Calculated properties

crystal; symmetry; system; method; result; lab value
MnBO3; C2/c; -; a learned potential, at 300 K with vibrations, on a structure that the potential relaxed and DFT didn't; V(300 K) from an ML potential including phonons 9.03 Å^3/atom; -
Co2Ni3Zn5; C2221; -; DFT-r2SCAN; total magnetic moment per atom 0.0 μB per atom; -
Mn2CoGa; R-3m; -; DFT-r2SCAN; total magnetic moment per atom 0.0 μB per atom; Mn2CoGa (F-43m): saturation moment per atom 0.525 μB (5 K, magnetometry)
Ta2ReCo; Fm-3m; no spin; DFT-r2SCAN; cell volume per atom 15 Å^3/atom; -
silver nitrate (AgNO3); P21/m; -; Slack's formula on r²SCAN's elastic constants; lattice thermal conductivity estimated with the Slack equation at 300 K 0.1 W/(m K); -
MgIn2Te4; I-4; -; the RPA on the volume (on PBEsol's orbitals); volume in the random-phase approximation 34.98 Å^3/atom; -
ReIr3; R-3; -; DFT-r2SCAN; formation enthalpy -0.1 eV/atom; -
K2SrSn4; P21/m; -; DFT-r2SCAN; total magnetic moment per atom 0.0 μB per atom; -
NbAl4C4; R3m; spin-restricted; DFT-r2SCAN; "shear modulus G 110 GPa; Young's modulus (Y) 278 GPa"; -
Th2ReTe; P63/mmc; -; DFT-PBE; total magnetic moment per atom 0.0 μB per atom; -
TiCo2Be; Fm-3m; -; DFT-PBE; cell volume per atom 11 Å^3/atom; -
Li2TlLaO4; I-42m; -; DFT-r2SCAN; total magnetic moment per atom 0.0 μB per atom; -
ThMoB4; Cmmm; -; DFT-r2SCAN; cell volume per atom 11 Å^3/atom; volume 11.35 Å³/atom (diffraction)
potassium hexafluoroiodate (KIF6); Fm-3m; -; DFT-PBE; cell volume per atom 26 Å^3/atom; -
Li13Sb3Te2; I4/mmm; -; DFT-PBEsol; cell volume per atom 19 Å^3/atom; -
LaLuSeS2; Cmc21; -; DFT-HSE06; calculated E_g^dir 1.91 eV; -
TaBe2; Fd-3m; -; DFT-r2SCAN; "D_calc 9.59 g/cm3; energy above the lowest-energy combination of other phases 30 meV per atom; cohesive energy per atom 5.40 eV/atom; electronic density of states at the Fermi level N(E_F) 0.41 per eV per atom"; density 8.95 g/cm³
KCaBi; F-43m; -; r²SCAN+rVV10; "D_calc 3.95 g/cm3; energy above the lowest-energy combination of other phases 147 meV per atom; cohesive energy per atom 2.62 eV/atom"; -
FrFeMo2O8; P-3; -; r²SCAN+U; "D_calc 4.36 g/cm3; energy above the lowest-energy combination of other phases -15 meV per atom"; -
Ag2AuGaF6; P21/c; -; r²SCAN+rVV10; compression modulus 50 GPa; -
SrMnTc2O6; P42/nmc; -; r²SCAN+U; total magnetic moment per atom 0.0 μB per atom; -
Na3CoO4; Pmn21; -; r²SCAN+U; formation enthalpy -1.3 eV/atom; -
rhombohedral lanthanum cobalt manganite; -; double counting: following, kelvin: 600; PBEsol+DMFT at 600 K; relative spectral weight of the magnetic ions at the poorer edge of that gap 25 %; -
RbNaPtS2; Cmc21; -; r²SCAN+rVV10; total magnetic moment per atom 0.0 μB per atom; -
CuS; R3m; -; DFT-PBE; formation enthalpy -0.1 eV/atom; CuS (P63/mmc): formation enthalpy -53.1 kJ/mol (298 K)
sodium trichloride (NaCl3); Pnma; -; DFT-r2SCAN; formation enthalpy -1.0 eV/atom; -
Gd2Ir5Be2Sn; P4/mbm; -; DFT-r2SCAN; compression modulus 187 GPa; -
CsAu5S4; P2/m; -; HSEsol; total magnetic moment per atom 0.0 μB per atom; -
K2Pd3S4; Fmmm; -; r²SCAN+rVV10; "D_calc 4.26 g/cm3; cohesive energy per atom 3.88 eV/atom"; -
Nb2Ni2In; P42/mnm; spin-restricted; DFT-r2SCAN; cell volume per atom 15 Å^3/atom; -
TiAuGa; P63/mmc; -; DFT-r2SCAN; formation enthalpy -0.5 eV/atom; -
SrCd2; P6/mmm; -; DFT-r2SCAN; "D_calc 5.83 g/cm3; energy above the lowest-energy combination of other phases 20 meV per atom; cohesive energy per atom 1.67 eV/atom; electronic density of states at the Fermi level N(E_F) 0.70 per eV per atom"; -